B3FeTa2W in Cmcm by DFT (PBE) => maximum atom-resolved spin moment 0.000 Bohr magnetons
HfSe4V, sheet, +4% in-plane biaxial strain by DFT (LDA) => DOS within ~0.2 eV of E_F 0.602 states/eV per atom, spin polarisation in the vicinity of the Fermi level 87.73 %, maximum atom-resolved spin moment 1.097 Bohr magnetons
RuAl in Pm-3m, on the lattice of RuSi by DFT (PBE) => DOS within ~0.2 eV of E_F 0.738 states/eV per atom, average Fermi velocity 5.900 10⁵ m/s
Al7As3P4 in Cm by GFN1-xTB (tight binding) => min. optical phonon freq. at Γ (imag. as negative) 64.02 cm⁻¹
Fe2Ni3Pt3 in P4mm, under uniaxial strain of +2% in the [001] direction by DFT (PBEsol) (remark: doubtful) => a-axis length 3.691 Å, mass density 14.50 g/cm^3, average nearest-neighbor distance ⟨d_NN⟩ 2.522 Å, mean ε_trans -1.316 %
GeHoNi2Si in P4/nmm by DFT (PBE) => a-axis length 3.974 Å, c 9.681 Å
As12CuIr2LaMn in P-1 by SevenNet-0 (machine-learned potential) => B_0 109 GPa
WMo3SSe7, sheet, -2% biaxial strain in its plane by GFN1-xTB (tight binding) => electron effective mass m* 0.72 m_e
CsO in Immm by DFT (LDA) => min. optical phonon freq. at Γ (imag. as negative) 77.73 cm⁻¹
GeSiTi2 in Pmmm, at 20 gigapascals by DFT (r2SCAN) => atomic volume 13.4 Å³ per atom
O6RuSr2Zr in C2/m by MACE-MPA-0 (machine-learned potential) (remark: without LO-TO splitting) => top zone-centre optical mode 715 cm⁻¹
Ni5Pt in P2/m, under uniaxial strain of +0.75% in the [010] direction by DFT (PBE) => a-axis length 4.377 Å, cell length b 2.625 Å, c 6.204 Å, mass density 11.38 g/cm^3, average nearest-neighbor distance ⟨d_NN⟩ 2.496 Å, shortest Ni–X distance (X in the first shell) 2.469 Å
MgSe4SnZn in Aem2 by DFT (PBEsol) => formation energy per atom -0.64 eV/atom
GaIn2N4Sc in Cm, -0.5% equibiaxial strain in (001) by DFT (PBEsol) => E_strain 0.548 meV/atom, average in-plane stress (tensile positive) -1.136 GPa
Mg3PSb in P3m1, at 6 GPa by DFT (PBEsol) (remark: without LO-TO splitting) => top zone-centre optical mode 335 cm⁻¹
defect chalcopyrite Ga2HgSe4 in I-4, under uniaxial strain of -0.75% in the [001] direction by DFT (PBE) => hole effective mass (harmonic mean over directions) 0.235 m_e
Ge3Si7Sn2 in Cm by GFN1-xTB (tight binding) (remark: without LO-TO splitting) => top zone-centre optical mode 454 cm⁻¹
Li2NbO6Ta in R-3 by DFT (PBE) => formation energy per atom -2.69 eV/atom
PtS4Sn in P2/m by DFT (PBE) => electron effective mass m* 0.48 m_e
MnNb in Cmmm by rSCAN => net spin moment 1.12 μ_B/atom
fcc Au, at 4 gigapascals by DFT (r2SCAN) => atomic volume 17.4 Å³ per atom [lab value: Au (Fm-3m) at ambient pressure: volume = 16.96 Å³/atom (diffraction)]
F4Ti in I4/mmm by PBE+D3(BJ) (remark: doubtful) => c 8.456 Å
galena (PbS) by GW (G0W0@PBE) => calculated lowest direct band-gap energy E_dir 0.780 eV [lab value: smallest direct gap = 0.41 eV (rocksalt, 300 K)]
Cl2FeH4O2 in C2/m, +1.5% equibiaxial strain in (010) by DFT (PBEsol) => net spin moment 0.44 μ_B/atom [lab value: unstrained Cl2FeH4O2 (C2/m): saturation moment per atom = 0.4722 μB (in a saturating field, 4 K, static-field magnetization)]
TiPt2PdSi4 in Pm, -1.5% biaxial strain in the (001) plane by DFT (r2SCAN) => atomic volume 15.0 Å³ per atom
CWZr in Ima2 by RPBE => formation energy per atom 0.08 eV/atom
As3AuLa2Si3 in Amm2, at 1 gigapascals by DFT (PBEsol) => calculated band gap E_g 0.00 eV
BInPSb in P3m1 by DFT (PBE) (remark: without LO-TO splitting) => top zone-centre optical mode 641 cm⁻¹
AlFe2Mo in I4/mmm by DFT (LDA) => DOS within ~0.4 eV of E_F 0.870 states/eV per atom, maximum atom-resolved spin moment 0.725 Bohr magnetons
CsF6KNi in F-43m by DFT (PBE) (remark: doubtful) => hole effective mass (harmonic mean over directions) 7.281 m_e
Ga8S3Se5 in P3m1 by HSE06@PBE => calculated lowest direct band-gap energy E_dir 1.783 eV
wurtzite CSi, starting prototype: wurtzite by SevenNet-l3i5+D3(BJ) (machine-learned potential) => atomic volume 10.3 Å³ per atom [lab value: volume = 10.34 Å³/atom (diffraction)]